We ran GGA-PBE on VN (No. 187) (using the TaN cell parameters) and found that its mean Fermi speed is 2.001 10⁵ m/s, its modulus of rigidity (Hill average) is 117.2 GPa, its Young's modulus (Voigt–Reuss–Hill average) is 246.6 GPa, its C<sub>11</sub> is 254.4 GPa, its C<sub>12</sub> is 50.39 GPa and its C<sub>13</sub> is -46.72 GPa. As measured, unstrained VN (NaCl type, Fm-3m) has a shear modulus of 142 GPa. As measured, unstrained VN (cubic, Fm-3m) has a Young's modulus of 380 GPa (298 K). When beta-CuPd is calculated with DFT-LDA, the mean Fermi speed is 3.710 10⁵ m/s. When β-brass (ZnCu) (12 GPa) is calculated with PBE+D3, the mean Fermi speed is 13.79 10⁵ m/s. When AuCu3-type Tl<sub>3</sub>La is calculated with GGA-PBE (remark: doubtful), the mean Fermi speed is 5.934 10⁵ m/s. We ran GGA-PBEsol on In<sub>2</sub>NAs (No. 115) and found that its mean Fermi speed is 2.955 10⁵ m/s, its modulus of rigidity (Hill average) is 26.56 GPa, its Young's modulus (Voigt–Reuss–Hill average) is 72.00 GPa, its C<sub>11</sub> is 118.9 GPa, its C<sub>12</sub> is 63.22 GPa and its C<sub>13</sub> is 69.42 GPa. We ran r²SCAN on RuCu2Al (P-3m1) (remark: doubtful) and found that its mean Fermi speed is 3.225 10⁵ m/s. We ran GGA-PBEsol on 3C-Ag and found that its mean Fermi speed is 14.12 10⁵ m/s, its modulus of rigidity (Hill average) is 35.68 GPa, its Young's modulus (Voigt–Reuss–Hill average) is 97.38 GPa, its C<sub>11</sub> is 145.2 GPa, its C<sub>12</sub> is 107.2 GPa and its C<sub>44</sub> is 54.32 GPa. In the lab, Ag (Fm-3m) shows a shear modulus of 30.3 GPa (fcc), a Young's modulus of 82.7 GPa (isotropic), a C11 of 120 GPa (fcc, single crystal, 298 K), a C12 of 93 GPa (cubic, single crystal, 298 K, adiabatic) and a C44 of 45.4 GPa (cubic, 298 K). When B2 AlCo is calculated with optB86b-vdW (remark: doubtful), the mean Fermi speed is 2.896 10⁵ m/s. We ran DFT-LDA on InCuAu<sub>2</sub> (No. 156) and found that its mean Fermi speed is 9.800 10⁵ m/s. When In<sub>3</sub>La (No. 221) is calculated with DFT-LDA (remark: doubtful), the mean Fermi speed is 6.126 10⁵ m/s. We ran GGA-PBEsol on L12 ScGa3 (Pm-3m) (-0.75% biaxial strain in the (111) plane) (remark: doubtful) and found that its mean Fermi speed is 6.126 10⁵ m/s. We ran revPBE on AuCu3-type Sn<sub>3</sub>Y and found that its mean Fermi speed is 6.948 10⁵ m/s. We ran WC on GaCu<sub>2</sub>Ta (No. 225) and found that its mean Fermi speed is 3.861 10⁵ m/s. We ran r²SCAN on alpha-Ti (No. 194) (3 GPa) (remark: doubtful) and found that its mean Fermi speed is 3.067 10⁵ m/s. When hcp Zn (P63/mmc) is calculated with DFT-LDA (remark: doubtful), the mean Fermi speed is 14.05 10⁵ m/s. When NaSn (P4/mmm) is calculated with DFT-LDA, the mean Fermi speed is 10.04 10⁵ m/s. We ran LDA (VWN) on AgCu<sub>2</sub>Ni (No. 123) (remark: doubtful) and found that its mean Fermi speed is 5.007 10⁵ m/s. We ran DFT-LDA on hcp Mg (No. 194) (0.5 GPa) and found that its mean Fermi speed is 10.74 10⁵ m/s. We ran r²SCAN on AlMoNbTi (No. 216) and found that its mean Fermi speed is 2.172 10⁵ m/s, its modulus of rigidity (Hill average) is 56.82 GPa, its Young's modulus (Voigt–Reuss–Hill average) is 153.7 GPa, its C<sub>11</sub> is 222.1 GPa, its C<sub>12</sub> is 149.1 GPa and its C<sub>44</sub> is 76.47 GPa. When AgPt (P-3m1) (on the lattice of AgAl) is calculated with GGA-PBE (remark: doubtful), the mean Fermi speed is 3.831 10⁵ m/s. When fcc Ca (3 GPa) is calculated with GGA-PBEsol, the mean Fermi speed is 3.014 10⁵ m/s, the modulus of rigidity (Hill average) is 8.22 GPa, the Young's modulus (Voigt–Reuss–Hill average) is 22.31 GPa, the C<sub>11</sub> is 30.66 GPa, the C<sub>12</sub> is 23.93 GPa and the C<sub>44</sub> is 14.70 GPa. As measured, Ca (Fm-3m) at ambient pressure has a shear modulus of 7.38 GPa (348 K), a C11 of 27 GPa and a C12 of 18.22 GPa (inelastic neutron scattering). As measured, Ca (fcc, Fm-3m) at ambient pressure has a Young's modulus of 19.6 GPa (300 K, annealed) and a C44 of 16.3 GPa (single crystal, 295 K). When ε-TiH<sub>2</sub> (No. 139) (9 GPa) is calculated with r²SCAN+rVV10 (remark: doubtful), the mean Fermi speed is 3.087 10⁵ m/s. When SnAg<sub>3</sub> (No. 221) is calculated with GGA-PBEsol, the mean Fermi speed is 11.72 10⁵ m/s, the direction-averaged ω<sub>p</sub> is 8.000 eV and the product of resistivity and electron mean free path, averaged over directions is 9.362 10⁻¹⁶ Ω m². We ran r²SCAN on MoNbTa (No. 156) (remark: doubtful) and found that its mean Fermi speed is 5.042 10⁵ m/s.